| crystal | symmetry | system | measured | functional | atomic volume [Å³ per atom] |
|---|---|---|---|---|---|
| lithium metastannate | Cmmm, orthorhombic | uniaxial [100] strain of -1.2% | - | PET-OMat-S (machine-learned potential) | 10.7 |
| α-lithium aluminium oxide | - | - | LiAlO2 (P41212): volume 10.52 Å³/atom (diffraction) | PET-OMat-S (machine-learned potential) | 8.3 |
| half-Heusler GePtTi | - | uniaxial [001] strain of +1% | - | PET-OMat-S (machine-learned potential) | 17.9 |
| Ni2AlGe | P4/mmm | - | - | HSE06 | 11.9 |
| titanium monoarsenide | P63/mmc, hexagonal | under 7.5 GPa pressure | - | LAK | 16.8 |
| SrSiO3 | Pm-3m | -1.6% uniaxial strain along [110] | unstrained SrSiO3 (C2/c): volume 14.92 Å³/atom (293 K, diffraction) | PET-MAD-S 1.6 (machine-learned potential) | 9.7 |
| In2SbGaAlAs5 | Cm | - | - | BEEF-vdW | 28.3 |
| Ta3VW2 | P4/mmm, tetragonal | - | - | r2SCAN | 16.5 |